Computed values

compound; space group; case; experiment; functional; remark; computed Eg [eV]
monoclinic AlB3N4; No. 6; -; -; HSE06@PBE; -; 4.25
CuAu-type In0.5Ga0.5P; -; -; "In0.5Ga0.5P (phase not stated): band gap = 1.86 eV (lattice-matched to GaAs; varies with ordering)"; SCAN; -; 1.37
tetragonal MnNiO2; No. 141; -; -; PW91; -; 0.00
monoclinic PtP2SnSe6; No. 5; -; -; GW (G0W0 from PBE); -; 1.15
rhombohedral Ba2N; No. 166; at 2 GPa; Ba2N (R-3m) at ambient pressure: band gap = 0 eV (metallic, no gap); rSCAN; -; 0.00
AuSbS2; P4mm; +2.4% uniaxial strain along [110], other dimensions held; -; PBE+D3(BJ); -; 0.00
tetragonal ordered Sn0.5Ge0.5O; No. 129; -; -; PBE0@PBE; -; 1.56
tetragonal WCoCuAl; No. 99; -; -; GGA-PBEsol; -; 0.00
trigonal PbHfCSe; No. 156; -; -; r²SCAN+rVV10; -; 0.00
tetragonal LaInV2O8; No. 119; -; -; GGA-PBEsol; -; 2.33
rhombohedral AlInGa2S6; No. 146; ε_biax = +2.4% in the (0001) plane; -; GGA-PBE; -; 0.73
trigonal SnO2; No. 152; -; SnO2 (P42/mnm): band gap = 3.7 eV (n-type); PBE0; doubtful: the k-points may have missed a band edge, or a crossing of bands; 4.18
monoclinic BaSrHfZrO6; No. 10; -; -; RPBE; -; 3.29
rhombohedral Li4PCl; No. 166; ε_biax = +1% in the (0001) plane; -; revPBE+D3(BJ); -; 0.96
rhombohedral HfGe4SiN8; No. 160; ε_biax = -0.8% in the (10-10) plane; -; HSE06@PBE; -; 3.24
orthorhombic BaTeF6; No. 43; -; -; HSE06@PBE; -; 7.17